{"formula": "SnCo", "sg": "P6/mmm", "measured": "formation enthalpy -30.1 kJ/mol (298 K)", "xc": "DFT (PBEsol)", "heat of formation [eV per atom]": -0.2}
{"formula": "Sc₂SiS", "sg": "Cmcm", "xc": "hybrid DFT (HSE06)", "heat of formation [eV per atom]": -1.5}
{"formula": "HfSc₅N₄", "sg": "C2/m", "xc": "r2SCAN+rVV10", "heat of formation [eV per atom]": -1.8}
{"formula": "Sb2Si3O9", "sg": "P63/m", "xc": "r2SCAN+D4", "heat of formation [eV per atom]": -2.5}
{"formula": "AgZn₂O₄B", "sg": "P2₁/c", "xc": "hybrid DFT (HSE06)", "heat of formation [eV per atom]": -1.6}
{"formula": "Pr₃P₂", "sg": "R3̄m", "xc": "r2SCAN+D4", "heat of formation [eV per atom]": -1.4}
{"formula": "B2 CoZr", "sg": "Pm3̄m", "measured": "formation enthalpy -71.6 kJ/mol (298 K, direct synthesis calorimetry)", "xc": "DFT (r2SCAN)", "heat of formation [eV per atom]": -0.3}
{"formula": "SnPbS₂", "sg": "P2₁/m", "xc": "r2SCAN+rVV10", "heat of formation [eV per atom]": -0.6}
{"formula": "PdI₂O₆", "sg": "Pbca", "xc": "r2SCAN+rVV10", "heat of formation [eV per atom]": -0.4}
{"formula": "AuMg₃", "sg": "P3̄c1", "xc": "DFT (r2SCAN)", "heat of formation [eV per atom]": -0.4}
{"formula": "Ru₂MgSc₃", "sg": "P4/mmm", "xc": "DFT (r2SCAN)", "heat of formation [eV per atom]": -0.5}
{"formula": "LaAgC₂O₆", "sg": "Pmc2₁", "xc": "hybrid DFT (HSE06)", "heat of formation [eV per atom]": -1.9}
{"formula": "GaNiY₂Ge₅", "sg": "Amm2", "xc": "DFT (r2SCAN)", "heat of formation [eV per atom]": -0.5}
{"formula": "RhNi₂Zr", "sg": "P4/mmm", "xc": "DFT (r2SCAN)", "heat of formation [eV per atom]": -0.6}
{"formula": "CdSiP2", "sg": "I-42d", "measured": "formation enthalpy -0.2819 eV/atom", "xc": "r2SCAN+rVV10", "heat of formation [eV per atom]": -0.3}
{"formula": "SnAuCa₂", "sg": "P4/mmm", "xc": "DFT (r2SCAN)", "heat of formation [eV per atom]": -0.8}
{"formula": "Cu₂La₅", "sg": "C2/c", "xc": "DFT (r2SCAN)", "heat of formation [eV per atom]": -0.1}
{"formula": "Ga₁₆CoBi₇S₃₂", "sg": "I4", "xc": "DFT (r2SCAN)", "heat of formation [eV per atom]": -0.7}
{"formula": "Ag₄BaAs₂", "sg": "P4₂/mnm", "xc": "DFT (r2SCAN)", "heat of formation [eV per atom]": -0.4}
{"formula": "Ca2CoNi2As3", "sg": "Immm", "xc": "DFT (r2SCAN)", "heat of formation [eV per atom]": -0.7}
{"formula": "Ni₅SiS₂", "sg": "I4/mmm", "xc": "DFT (r2SCAN)", "heat of formation [eV per atom]": -0.5}
{"formula": "SnZr₄S₈", "sg": "R3̄m", "xc": "r2SCAN+rVV10", "heat of formation [eV per atom]": -1.6}
{"formula": "AgMg2AlS4", "sg": "I-42m", "xc": "DFT (r2SCAN)", "heat of formation [eV per atom]": -1.3}
{"formula": "Zn₂MgCa₂", "sg": "Immm", "xc": "DFT (r2SCAN)", "heat of formation [eV per atom]": -0.2}
{"formula": "Hf36MoSn18P17", "sg": "P-3m1", "xc": "DFT (r2SCAN)", "heat of formation [eV per atom]": -0.8}
{"formula": "GaNiV", "sg": "P6₃/mmc", "xc": "DFT (r2SCAN)", "heat of formation [eV per atom]": -0.3}
{"formula": "Ti₅CaO₁₁", "sg": "Pnma", "xc": "DFT (r2SCAN)", "heat of formation [eV per atom]": -3.4}
{"formula": "Al₉Ni₂Ca₃", "sg": "Immm", "xc": "r2SCAN+rVV10", "heat of formation [eV per atom]": -0.3}
{"formula": "Na₃AsSe₃", "sg": "P2₁3", "xc": "r2SCAN+rVV10", "heat of formation [eV per atom]": -1.0}
{"formula": "BiLaOSe₂", "sg": "P4/nmm", "xc": "r2SCAN+rVV10", "heat of formation [eV per atom]": -1.9}
{"formula": "Ruddlesden–Popper Mn₂Ca₃O₇", "sg": "Cmc2₁", "xc": "r2SCAN+U+rVV10", "heat of formation [eV per atom]": -2.7}
{"formula": "Y5Ni2Bi", "sg": "I4/mcm", "xc": "r2SCAN+rVV10", "heat of formation [eV per atom]": -0.5}